Calculated properties

Hf₃Co₂NiGa₃ in P-62m, hexagonal was studied in DFT (r2SCAN), where its plasma energy ħω_p equals 2.75 eV, its square root of the mean-square Fermi velocity equals 2.90 ×10⁵ m/s, its product of resistivity and mean free path equals 21.7 ×10⁻¹⁶ Ω m², its lowest free-carrier plasma energy equals 1.81 eV, its highest plasma frequency ωp in any direction equals 4.02 eV and its resistivity × MFP along the best axis equals 11.9 ×10⁻¹⁶ Ω m².
Within r²SCAN+rVV10, Tl₂CdGeBr₆ in R3, rhombohedral is found to have a zz component of the Cd electric-field-gradient tensor in its principal axis system of 1.23 ×10²¹ V/m², an EFG asymmetry parameter η at the Cd site of 0.00, a zz component of the Ge electric-field-gradient tensor in its principal axis system of 0.51 ×10²¹ V/m², an EFG asymmetry parameter η at the Ge site of 0.00, a size of the Ge NMR quadrupolar coupling CQ of 2.41 MHz and a position of the highest-frequency peak in the germanium NQR spectrum of 0.401 MHz.
Within DFT (r2SCAN), UAu₂Sn in I4/mmm, tetragonal is found to have an ε2 at 0.5 eV excluding the intraband (Drude) term of 65, an ε2 at 0.75 eV excluding the intraband (Drude) term of 52, an ε2 at 1 eV excluding the intraband (Drude) term of 48, an ε2 at 1.25 eV excluding the intraband (Drude) term of 45, an ε2 at 1.5 eV excluding the intraband (Drude) term of 42 and an ε2 at 2 eV excluding the intraband (Drude) term of 20.
Within DFT (r2SCAN), HfMnRuIr in F-43m is found to have a single-crystal elastic constant C11 of 307 GPa, a single-crystal elastic constant C12 of 160 GPa and a single-crystal elastic constant C44 of 98.9 GPa.
Within DFT (r2SCAN), Ca₃Ga₄Ge₄ in C2/m, monoclinic is found to have a reflectance at a wavelength of 450 nm of 53 %, a reflectance at a wavelength of 550 nm of 50 %, a reflectance at a wavelength of 633 nm of 51 % and a reflectance at a wavelength of 650 nm of 51 %.
Within DFT (r2SCAN), the 99Ru Mössbauer spectrum of Sc8Co2Ru in C2/m is found to have an isomer shift (IS) at the Ru site relative to Ru metal of 0.20 mm/s, a quadrupole coupling eQV_zz at the Ru site of -0.43 mm/s, a zz component of the Ru electric-field-gradient tensor in its principal axis system of -5.52 ×10²¹ V/m² and an EFG asymmetry parameter η at the Ru site of 0.69.
Hf₅Mn₇ in P-3m1, trigonal was studied in DFT (r2SCAN), where its minimum Mn–Mn interatomic distance equals 2.51 Å, its Hf–Mn nearest-neighbor distance equals 2.71 Å and its minimum Hf–Hf interatomic distance equals 3.07 Å.
Pt₃B in P222₁, orthorhombic was studied in DFT (r2SCAN), where its ε2 at 3 eV excluding the intraband (Drude) term equals 13 and its ε2 at 5 eV excluding the intraband (Drude) term equals 9.2.
Na₃Cr₃TiO₈ in R-3m, rhombohedral was studied in r²SCAN+U, where its E_hull equals 12 meV atom⁻¹ and its calculated density equals 4.06 g/cc.
Ti₄AuSbN₂ in P-6m2, hexagonal was studied in DFT (r2SCAN), where its L* value equals 82, its colour parameter a* equals -3, its CIELAB b* equals 5 and its CIELAB chroma C* equals 6.
Within r²SCAN+rVV10, La₃YSc₃Se₈ in R-3m, rhombohedral is found to have a heat of formation of -2.10 eV atom⁻¹.
Sr₂Rh₂Zn in Immm, orthorhombic was studied in DFT (r2SCAN), where its heat of formation equals -0.37 eV atom⁻¹.
Within DFT (r2SCAN), LaCu₂Zn₃ in P6/mmm, hexagonal is found to have a L* value of 79, a colour parameter a* of 3, a CIELAB b* of -2 and a CIELAB chroma C* of 3.
Y₃PbC in Pm-3m, cubic was studied in DFT (r2SCAN), where its average Bader volume per Y atom equals 17.3 Å3, its average Bader volume per Pb atom equals 46.7 Å3 and its average Bader volume per C atom equals 19.7 Å3.
Nb₄AuGaC₂ in P-6m2, hexagonal was studied in DFT (r2SCAN), where its atomic volume equals 14.7 A^3/atom.
Within DFT (r2SCAN), MoFeP in Pnma, orthorhombic is found to have a shear modulus of elasticity of 154 GPa, a Young's modulus E of 391 GPa, a Poisson's ratio (μ) of 0.27, a calculated density of 8.48 g/cc, a modulus of hydrostatic compression of 284 GPa and an AU of 0.12.
SrAg₂Al₂ in I4/mmm, tetragonal was studied in DFT (r2SCAN), where its real permittivity ε′ at 633 nm equals -15 and its ε″(633 nm) equals 15.
Sr₄Au₃Sn in Pmm2, orthorhombic was studied in DFT (r2SCAN), where its σ_abs/V for a small spherical nanoparticle in water at λ = 400–700 nm equals 31 μm²/μm³ and its σ_abs/V for a small spherical nanoparticle in water at λ = 700–1350 nm equals 9.0 μm²/μm³.
La2Ir4PdGe3 in P-4m2 was studied in DFT (r2SCAN), where its σ_abs/V for a small spherical nanoparticle in water at λ = 400–700 nm equals 15 μm²/μm³ and its σ_abs/V for a small spherical nanoparticle in water at λ = 700–1350 nm equals 4.4 μm²/μm³.
Hf2Zr in Cmcm was studied in DFT (r2SCAN), where its Fermi-level density of states equals 0.64 per eV per atom.
Within DFT (r2SCAN), BaSrCaMg in P4mm, tetragonal is found to have a shear modulus of elasticity of 7.5 GPa, a Young's modulus E of 19.4 GPa, a Poisson's ratio (μ) of 0.29, a calculated density of 2.62 g/cc, a modulus of hydrostatic compression of 15.1 GPa and an AU of 5.7.
Ta₂VSi₆ in C222, orthorhombic was studied in DFT (r2SCAN), where its reflectance at a wavelength of 450 nm equals 50 %, its reflectance at a wavelength of 550 nm equals 53 %, its reflectance at a wavelength of 633 nm equals 49 % and its reflectance at a wavelength of 650 nm equals 49 %.
Within r²SCAN+rVV10, C3H8AgN5O2 in P21 is found to have an atomic volume of 9.4 A^3/atom. Measurements on it find a volume of 10.47 Å³/atom (296 K, diffraction).
Ta₄Nb₅Rh₂ in C2/m, monoclinic was studied in DFT (r2SCAN), where its Fermi-level DOS projected onto Ta 5d orbitals (per eV per Ta atom) equals 0.52, its Fermi-level DOS projected onto Nb 4d orbitals (per eV per Nb atom) equals 0.55 and its Fermi-level DOS projected onto Rh 4d orbitals (per eV per Rh atom) equals 0.35.
CaGa₄O₇ in Pmn2₁, orthorhombic was studied in DFT (r2SCAN), where its computed VBM–CBM gap equals 3.36 eV.
Within DFT (r2SCAN), SrMg₂P₂ in P-3m1, trigonal is found to have a shear modulus of elasticity of 44.8 GPa, a Young's modulus E of 107 GPa, a Poisson's ratio (μ) of 0.19, a calculated density of 2.83 g/cc, a modulus of hydrostatic compression of 58.2 GPa and an AU of 0.05.
Within DFT (r2SCAN), CaLaCu₂Ga₂ in P-3m1, trigonal is found to have an ε2 at 3 eV excluding the intraband (Drude) term of 7.1 and an ε2 at 5 eV excluding the intraband (Drude) term of 6.4.
Pd₂VAl in P4/mmm, tetragonal was studied in r²SCAN with spin–orbit coupling, where its V orbital moment for magnetization along the c axis equals -0.023 μB and its V orbital magnetic moment (spin quantization axis along a) equals -0.014 μB.
Within DFT (r2SCAN), Er₂ZrS₅ in Pnma, orthorhombic is found to have a 5d-projected electron count per Er site in the occupied bands of 1.8, a 4d-projected electron count per Zr site in the occupied bands of 2.6, a 3p-projected electron count per S site in the occupied bands of 4.7 and a centroid of the occupied S 3p PDOS (E_VBM = 0) of -2.58 eV.
Mn₄Ga₁₁ in P-1, triclinic was studied in DFT (r2SCAN), where its single-crystal elastic constant C44 equals 32.4 GPa, its single-crystal elastic constant C55 equals 41.2 GPa, its single-crystal elastic constant C66 equals 47.9 GPa, its single-crystal elastic constant C14 equals -6.9 GPa, its single-crystal elastic constant C15 equals -2.3 GPa and its single-crystal elastic constant C16 equals -7.0 GPa.
Li₂PtSb in F-43m, cubic was studied in DFT (r2SCAN), where its σ_abs/V for a small spherical nanoparticle in water at λ = 400–700 nm equals 28 μm²/μm³ and its σ_abs/V for a small spherical nanoparticle in water at λ = 700–1350 nm equals 7.7 μm²/μm³.
Within DFT (r2SCAN), LaScSe₂ in R3m, rhombohedral is found to have an ε2 at 3 eV excluding the intraband (Drude) term of 1.9 and an ε2 at 5 eV excluding the intraband (Drude) term of 8.5.